First-principles data

GFN1-xTB (tight binding) predicts that rhombohedral Ga3AlO6 [#148] has a volume of 10.3 Å³/atom. In the lab, Ni (Fm-3m) shows a volume of 10.94 Å³/atom (diffraction). ADP (force field) gives hcp nickel a volume of 10.9 Å³/atom. PET-MAD-S 1.6 (machine-learned potential) predicts that tetragonal copper magnesium tin sulfide [#82] ((001) plane strained biaxially by +1%) has a volume of 20.8 Å³/atom. DFT (PBEsol) gives rhombohedral TaW2N3 [#155] a volume of 10.2 Å³/atom. Stillinger-Weber (force field) gives orthorhombic CdHg2ZnS4 [#38] a volume of 23.7 Å³/atom. GFN1-xTB (tight binding) predicts that monoclinic Ga4P3As [#8] has a volume of 22.8 Å³/atom. MACE-MPA-0 (machine-learned potential) gives tetragonal RuCoAl2 [#107] a volume of 12.7 Å³/atom. SevenNet-0 (machine-learned potential) gives BaCaBi [I4/mmm] a volume of 39.4 Å³/atom.